Compound  Space group  System  measured  Functional  Remark  Result
Ti3NbGe8  C222  Zr-on-Ti substitution (site 2 of 2), 1 in 6  -  DFT-PBEsol  -  density of states within about 0.4 eV of the Fermi energy 0.319 states/eV per atom
Cd8Hg2TeS3Se6  Pm  -  -  DFT-PBEsol  -  V/N 28 Å³ per atom
La3Al2I2  P-1  Si-on-Al substitution (3-fold site), 1 in 8  -  DFT (LDA)  -  density of states within about 0.4 eV of the Fermi energy 0.621 states/eV per atom
YI3  -  neutral I-site vacancy (2-fold site) in a sheet, 32-atom cell  -  DFT-PBEsol  -  total magnetization of the cell 1 μ_B; largest on-site spin moment 0.212 μ_B
BaCaRh6Ge4  P6/mmm  -  -  hybrid DFT (HSE06)  -  calculated band gap Eg 0.0 eV
β1-Ni3Si  -  Mg-on-Ni substitution, 1 in 24  -  DFT (r2SCAN)  -  length of lattice vector a 3.485 Å; avg. dopant–NN distance (12 neighbors) 2.516 Å; atomic volume change ΔΩ/Ω0 1.761 %
Ti3FeS6  P-31c  neutral native Fe interstitial, 40-atom cell  -  DFT (r2SCAN)  -  maximum host-atom displacement Δr_max 0.082 Å
Pb2Bi2S3Po2  P-3m1  -  -  DD-r2SCANH  -  calculated maximum gap around the Fermi energy 0.648 eV; calculated energy of the lowest unoccupied state relative to the highest occupied state 0.648 eV
Ba2BiNbO6  R3  neutral Ba vacancy (site 1 of 2), 30-atom cell  Ba2BiNbO6 (double perovskite, R-3): band gap = 2.8 eV (film, 300 K, UV-vis-NIR absorption)  DFT (LDA)  -  calculated maximum gap around the Fermi energy 2.367 eV; calculated energy of the lowest unoccupied state relative to the highest occupied state 0.000 eV
stannite Cu2HgSiTe4  I-42m  Ru-on-Si substitution, 1 in 5  -  PBEsol+DMFT  -  largest screened d-shell local moment in the paramagnetic phase 0.038 μ_B; highest instantaneous on-site magnetic moment of the d electrons 1.406 μ_B
InSn(001) surface  Pmmn  20.1 Å film  -  DFT-PBEsol  -  density of states within about 0.2 eV of the Fermi energy 0.424 states/eV per atom
Cd2Zn3S2Te3  R3m  (11-20) surface, 4.2 Å film  -  HISS  -  calculated band gap Eg 3.5 eV
Ba3RaF8  Pm-3m  -  -  HISS  -  V/N 20 Å³ per atom
Sr3Ir2Ga4(010) surface  C2/m  6.7 Å film  -  HSE12s  doubtful: it includes the strain energy of another functional's geometry  surface energy per unit area 0.9 J/m^2
Al2BNAs2  Cm  -  -  PET-OMAD-S (machine-learned potential)  -  V/N 15 Å³ per atom
Mo2V2S5Se3  Pm  -  -  rVV10  -  density of states within about 0.4 eV of the Fermi energy 0.578 states/eV per atom
Sr2Mn2O5  Pbam  -  ordered moment = 3.44 μB (for Mn, at 20 K, by neutron diffraction, on a powder)  hybrid DFT (HSE06)  not the ground state  calculated maximum gap around the Fermi energy 1.662 eV; calculated energy of the lowest unoccupied state relative to the highest occupied state 1.662 eV; largest on-site spin moment 3.395 μ_B
BiSbTe3  R3m  -  -  r2SCAN+D4  doubtful: it includes the strain energy of another functional's geometry  ΔHf -0.2 eV/atom
Cs3Cl2Br  P-3m1  (11-20) surface, 9.9 Å film  -  HSE06@PBE  -  calculated direct gap Eg,dir 5.003 eV
FrLi2AgS2  C2/m  -  -  DFT (r2SCAN)  -  V/N 33 Å³ per atom
Cd3HgS3Se  Cm  Al-on-Hg substitution, 1 in 4  -  BLYP+D3  -  calculated maximum gap around the Fermi energy 0.584 eV; calculated energy of the lowest unoccupied state relative to the highest occupied state 0.000 eV
K4LiCuAsSb  Cm  -  -  DFT (LDA)  -  calculated band gap Eg 0.9 eV
La2NiCuGe2  P-6m2  -  -  DFT (r2SCAN)  -  density of states within about 0.2 eV of the Fermi energy 0.554 states/eV per atom
Ta4V3C7  R-3m  P-on-C substitution (site 4 of 4), 4.76% P  -  DFT (r2SCAN)  -  density of states within about 0.4 eV of the Fermi energy 0.451 states/eV per atom